- rhombohedral Zr3NbC4 (R-3m), substitutional Hf impurity at the Nb site (Hf_Nb), 1 in 4: PBEsol energy of substitution -0.81 eV
- Sn2SiGe3 (P3m1), (11-20) surface, 8.4 Å film, hydrogen-capped: PBE valence band maximum below the vacuum level 4.51 eV
- hexagonal Ca3Ag3AsP2 (P-6): SevenNet-0 (machine-learned potential) polycrystalline shear modulus in the Voigt-Reuss-Hill approximation 22.97 GPa, VRH-averaged elastic modulus E 61.52 GPa, highest Gamma-point phonon wavenumber of the calculated cell 213.0 cm⁻¹, CaAgAs–CaAgP mixing energy (P-62m endmembers as reference) 6.941 meV atom⁻¹, Poisson's ratio (Voigt–Reuss–Hill average) 0.339, longitudinal sound velocity vl (polycrystalline) 4.275 km s⁻¹
- GeBiSbTe4, neutral antisite Ge on the Te sublattice (Ge_Te) (next to 3 Bi and 3 Sb) in a sheet, 28-atom cell, from the pure elements: MACE-MPA-0 (machine-learned potential) formation energy E_f 1.31 eV
- hexagonal RuNiAl6 (11-20) surface (P-6m2), 8.4 Å film: LDA electronic density of states near the Fermi level (within about 0.2 eV) 0.343 states/eV per atom
- PtNiGeSi (Pmc21), (010) surface, 11.8 Å film: PBE electronic density of states near the Fermi level (within about 0.2 eV) 0.470 states/eV per atom
- ferroelectric LiNbO3 (R3c): SevenNet-0+D3(BJ) (machine-learned potential) cell volume per atom 10.8 Å³/atom; vs measured: volume = 10.62 Å³/atom (293 K, diffraction)
- monoclinic ordered In0.25Ga0.75P (010) surface (Cm), 3.9 Å film: PBE0@PBE calculated minimum direct band gap 3.484 eV
- tetragonal PbSnO2 (P4/nmm), 2D sheet, 4 layers: PBEsol calculated minimum direct band gap 1.652 eV
- Li2Au5 (C2/m), (110) surface, 8.0 Å film: PBE+rVV10L (remark: doubtful) electronic density of states near the Fermi level (within about 0.2 eV) 0.274 states/eV per atom
- rhombohedral KCuBi2O6 (R32): SevenNet-l3i5 (machine-learned potential) formation energy from the elements -0.83 eV/atom
- D022 titanium trialuminide, substitutional Ge impurity at the Al site (Ge_Al) (site 2 of 2), 1 in 27: PET-OMat-S (machine-learned potential) energy of substitution 0.12 eV
- monoclinic zirconia (100) surface (C2/m), 19.0 Å film: PBEsol conduction band minimum below the vacuum level 2.76 eV; vs measured: ZrO2 (phase not stated): electron affinity = 2.4 eV
- tetragonal ordered W0.5Mo0.5O3 (P4mm), substitutional N impurity at the O site (N_O) (next to 1 W), 8.33% N: LDA total spin moment ms of the cell 1.075 μ_B, maximum spin magnetic moment on a single atom 0.488 μ_B
- rhombohedral LuGaO3 (11-20) surface (R3c), 5.4 Å film: PBE valence band maximum below the vacuum level 6.30 eV
- zinc-blende CdTe (F-43m), neutral Te vacancy, 32-atom cell, Cd-rich: MACE-MPA-0+D3(BJ) (machine-learned potential) formation energy E_f 1.67 eV
- CdNiSe2 (R3m): PET-OMat-S (machine-learned potential) C44 3.85 GPa, Poisson's ratio (Voigt–Reuss–Hill average) 0.429, longitudinal sound velocity vl (polycrystalline) 3.403 km s⁻¹, polycrystalline transverse sound velocity 1.200 km s⁻¹, θD^el 141.2 K
- ordered SnTe0.25S1.25Se0.5, 2D sheet: PBE (remark: doubtful) electron work function 5.09 eV
- trigonal ordered W0.5Mo0.5S2 (P-3m1), substitutional Bi impurity at the Mo site (Bi_Mo), 1 in 8: optB88-vdW maximum spin magnetic moment on a single atom 0.205 μ_B
- CsKCl2 (C2/m): r²SCAN (remark: doubtful: it includes the strain energy of another functional's geometry) KCl–CsCl mixing energy (Pm-3m endmembers as reference) 38.40 meV atom⁻¹
- tetragonal Lu2Pd2In (100) surface (P4/mbm), 7.5 Å film: PBE (remark: doubtful) electronic density of states near the Fermi level (within about 0.2 eV) 0.662 states/eV per atom
- rhombohedral AgPd3Zn4 (R-3m): PBEsol formation energy from the elements -0.34 eV/atom
- ZrSeTe (P-6m2), neutral Te-on-Se antisite, 24-atom cell, from the pure elements: SevenNet-0 (machine-learned potential) (remark: doubtful: it includes the strain energy of another functional's geometry) formation energy E_f 0.67 eV
- HfTiBr8 (P2): PET-MAD-S 1.6+D3(BJ) (machine-learned potential) cell volume per atom 30.9 Å³/atom
- fcc cobalt (111) surface, 10.0 Å film: WC calculated band gap 0.00 eV; vs measured: bulk Co (A1, Fm-3m): band gap = 0 eV (metallic, no gap)
- tetragonal Ba3PbTi4O12 (I4mm): PBE cell volume per atom 13.7 Å³/atom
- monoclinic Ta2Nb4C3 (C2/m): PBEsol electronic density of states near the Fermi level (within about 0.4 eV) 0.415 states/eV per atom
- monoclinic HfVSe4 (P2/m): PBE+D3(BJ) cell volume per atom 21.4 Å³/atom
- rhombohedral ordered ZnS0.5Se0.5 (11-20) surface (R3m), 7.9 Å film: HSE06@PBE valence band maximum below the vacuum level 6.63 eV
- Lu2AlGaB8 (Amm2): PBEsol bulk elastic modulus 180 GPa
- cubic ordered Nb3Al0.5Ga0.5 (Pm-3), substitutional Zn impurity at the Ga site (Zn_Ga), 1 in 4: PBEsol energy of substitution 0.91 eV
- monoclinic ordered CuInS1.5Se0.5 (C2), substitutional Br impurity at the S site (Br_S) (site 1 of 2), 1 in 12: r²SCAN (remark: doubtful: it includes the strain energy of another functional's geometry) energy of substitution 1.24 eV